Computed values

r²SCAN predicts that a (11-21)-oriented surface of hexagonal ZrCoSn (P-62m) has an Ead (intact NH3, r2SCAN) of -1.19 eV.

evGW0 from r²SCAN predicts that Au2SnO3 (P212121) has an evGW0 direct band gap of 1.77 eV.

Experiment gives Zn2SnO4 (spinel, Fd-3m) a density of 6.393 g/cm³ (X-ray density). HSE06 predicts that Zn2SnO4 (P4122) has a computed lowest direct bandgap of 3.28 eV, a computed electronic band gap Eg with SOC included of 3.28 eV, a crystallographic density Dx of 6.40 g cm⁻³ and a decomposition energy (negative if stable) of 8 meV per atom.

HSE06+D3 predicts that Ag2Al2Te3S (C2) has a cell volume per atom of 26.8 Å^3/atom.

r²SCAN+rVV10 gives orthorhombic barium orthosilicate (Pnma) a computed lowest direct bandgap of 5.41 eV.

r²SCAN predicts that a (101)-oriented surface of tetragonal CeFe4Al8 (I4/mmm) has a surface formation energy of 1.80 J/m2.

HSE06 gives BiGaO4 (Cmmm) a computed VBM–CBM gap of 1.09 eV.

RPBE gives a (0001)-oriented surface of rhombohedral Nb6Zn7 (R-3m) (remark: on the Nb side of (0001), with the saddle 0.95 eV below the gas) a dissociative adsorption barrier of gas-phase CO (RPBE) of 0.00 eV.

a fit to the RPA's screening (on r²SCAN's bands) predicts that trigonal Ca4Sb2O9 (P-3c1) has a screening wavenumber of 1.41 Å⁻¹.

GGA-PBEsol gives orthorhombic Ba4BiInO8 (Cmmm) an E_f of -2.21 eV atom⁻¹.

HSEsol predicts that tetragonal Al32Si16Te15Se (P-4) has a computed electronic band gap Eg with SOC included of 1.37 eV, a crystallographic density Dx of 3.34 g cm⁻³ and a decomposition energy (negative if stable) of 45 meV per atom.

r²SCAN predicts that triclinic IrP3O9 (P-1) has a cell volume per atom of 13.9 Å^3/atom.

r²SCAN predicts that tetragonal La2IrPd3Ge4 (P4mm) has a net spin moment of 0.00 μB per atom.

Experimentally, ZnGa2GeN4 (alloy, P63mc) has a band gap of 3.02 eV. HSE06 predicts that ZnGa2GeN4 (I-42m) has a computed lowest direct bandgap of 3.04 eV and a computed electronic band gap Eg with SOC included of 3.04 eV.

r²SCAN gives chalcopyrite copper gallium telluride (I-42d) a cell volume per atom of 27.3 Å^3/atom.

r²SCAN+U predicts that YSc7Cr8Te8O48 (P-1) has a net spin moment of 0.00 μB per atom.

HSE06 gives Ti2Si2O7 (C2/m) a cell volume per atom of 11.0 Å^3/atom.

the study of a defect (r²SCAN, against HSE06's band edges) gives an As interstitial defect in hexagonal Al4SiC4 (P63mc) a ΔHf of the defect at EF = E_VBM + Eg/2 in its most favorable growth limit of 6.81 eV and a formation energy of the interstitial with the Fermi level at midgap, referenced to the pure element of 5.94 eV.

rev-vdW-DF2 gives orthorhombic YInTe3 (Cmc21) a net spin moment of 0.00 μB per atom.

HSE06 gives Ca3Ga2Ge4O14 (C2) a computed lowest direct bandgap of 5.03 eV and a computed electronic band gap Eg with SOC included of 5.03 eV.

r²SCAN predicts that Cs3LaF6 (P21/c) has an EST (hole) of 1.80 eV and an ε_STH − ε_VBM of 4.75 eV.

r²SCAN predicts that dilute-limit Hf incorporation in orthorhombic V3GaC (Cmcm) has a heat of solution of hafnium on the vanadium sublattice of -0.01 eV, a heat of solution of hafnium on the vanadium sublattice at the solubility limit of 0.76 eV and a ΔV per Hf-for-V substitution of 7.4 Å3.

r²SCAN+rVV10 gives monoclinic Ca2ZnS3 (Cc) an E_f of -1.86 eV atom⁻¹.

r²SCAN+rVV10 gives a (010)-oriented surface of monoclinic K3Bi2I6Br3 (P21/c) a surface formation energy of 0.21 J/m2.